First-principles data

formula	space group	measured	theory	ΔH_f [eV per atom]
A15 vanadium-gallium	-	-	vdW-DF2	-0.05
D022 VNi3	I4/mmm	-	DFT-LDA	-0.29
YNiSi3	Cmmm	-	r2SCAN0	-0.71
rock salt thulium arsenide	Fm-3m, #225	formation enthalpy -72.8 kcal/mol (NaCl structure)	AM05	-1.51
lithium zinc nitride (LiZnN)	F-43m, #216	formation enthalpy -0.475 eV/atom (powder, high-temperature oxide melt drop solution calorimetry)	BEEF-vdW	-0.24
hexagonal vanadium diboride	-	formation enthalpy -203.67 kJ/mol (298 K)	DFT-LDA	-0.81
A15 Cr3Ga	-	formation enthalpy -47.2 kJ/mol (powder, 298 K, direct synthesis calorimetry)	rev-vdW-DF2	-0.04
K3SmAs2S8	C2/c	-	PBE0	-1.04
C15 MgCu2	-	formation enthalpy -35.1 kJ/mol (cubic, 298 K)	BLYP	-0.20
IrAs3	Im-3	-	hybrid DFT (HSE06)	-0.58
Sr4V2O4(Se2O5)(SeO3)4	Fdd2, #43	-	LAK	-1.96
olivine magnesium orthosilicate	-	formation enthalpy -2177 kJ/mol (298 K, Kubaschewski's thermochemical tables)	BLYP	-2.95